Simulation summary

When (CH8N5)(C4N5) (P21) is measured, the volume is 10.50 Å³/atom (200 K, diffraction). According to GGA-PBEsol, (CH8N5)(C4N5) (P2_1) has a volume of 11.1 Å3/atom.
At the r²SCAN level, Sc2TiO5 (Amm2) shows a volume of 12.5 Å3/atom.
At the r2SCAN+U+rVV10 level, ZnFe2Cl8 (C2/m) shows a volume of 22.4 Å3/atom.
Experiment gives MgS (Fm-3m) a volume of 17.61 Å³/atom (diffraction). At the r²SCAN level, rock-salt MgS (Fm-3m) shows a volume of 17.6 Å3/atom.
According to r²SCAN, HfTi2N2 (R-3m) has a volume of 12.1 Å3/atom.
At the r²SCAN level, Ta2MnAl3 (P6_3/mmc) shows a volume of 15.2 Å3/atom.
At the r²SCAN level, TiGeO4 (P-42_1m) shows a volume of 9.9 Å3/atom.
At the r²SCAN level, TlPb (R-3m) shows a volume of 30.6 Å3/atom.
According to r²SCAN, Fe9Co2 (C2/m) has a volume of 11.6 Å3/atom.
At the r²SCAN level, Hf4MnZn3 (P4/mmm) shows a volume of 17.2 Å3/atom.
According to r²SCAN, CuInSnSe4 (I-4) has a volume of 27.1 Å3/atom.
According to r²SCAN, Ti3Al2 (I4/mmm) has a volume of 16.5 Å3/atom.
At the r²SCAN level, Zr4TcZn3 (Im-3m) shows a volume of 18.2 Å3/atom.
At the r2SCAN+U+rVV10 level, Ti8O13 (R-3) shows a volume of 11.9 Å3/atom.
According to HSE06+D3, Cd2TeSe (R3m) has a volume of 30.5 Å3/atom.
Measurements on Nd2(SO4)3 (C2/c) find a volume of 13.85 Å³/atom (diffraction). According to HSE, Nd2(SO4)3 (C2/c) has a volume of 14.2 Å3/atom.